TiZrSr2O6 (space group I4/m, no. 87) by GGA-PBEsol → lowest optical phonon frequency at Γ (imaginary shown as negative) -34.80 cm⁻¹
HfSiO4 (space group F-43m, no. 216), (111) in-plane biaxial strain of -1% by CHGNet 0.3.0 (machine-learned potential) → volume per atom 23 Å3/atom; vs measured: unstrained HfSiO4 (I41/amd): volume 10.73 Å³/atom (diffraction)
cubic perovskite KMgF3 (space group Pm-3m), +0.5% biaxial strain in the (110) plane by SevenNet-l3i5+D3(BJ) (machine-learned potential) → total energy per atom referenced to zero strain 0.295 meV per atom, average of the two in-plane principal stresses (tension taken as positive) 0.722 GPa
rock-salt ZnS (space group Fm-3m) by GGA-PBEsol → Hill shear modulus 51.17 GPa, Young's modulus E in the Hill approximation 131.2 GPa, second-order elastic constant C11 162.7 GPa, second-order elastic constant C12 68.87 GPa, second-order elastic constant C44 54.20 GPa; vs measured: ZnS (phase not stated): Young's modulus 75 GPa (single crystal); ZnS (sphalerite, F-43m): shear modulus 32.3 GPa
SnGaCuAg5 (space group Pmm2, no. 25) by GGA-PBE → DOS within ~0.2 eV of E_F 0.272 states/eV per atom
AlCeSrO4 (space group I4mm, no. 107) by GGA-PBE → net magnetic moment μ 0.1 μB/atom
Ni2Ta3Si (space group Fd-3m, no. 227) by GGA-PBE → a-axis lattice constant 11.18 angstrom
FeBaCO2 (space group P4/mmm, no. 123) by GGA-PBE → DOS within ~0.2 eV of E_F 0.335 states/eV per atom, spin polarization near the Fermi level -2.40 %, max. atomic spin moment m_s 2.307 μ_B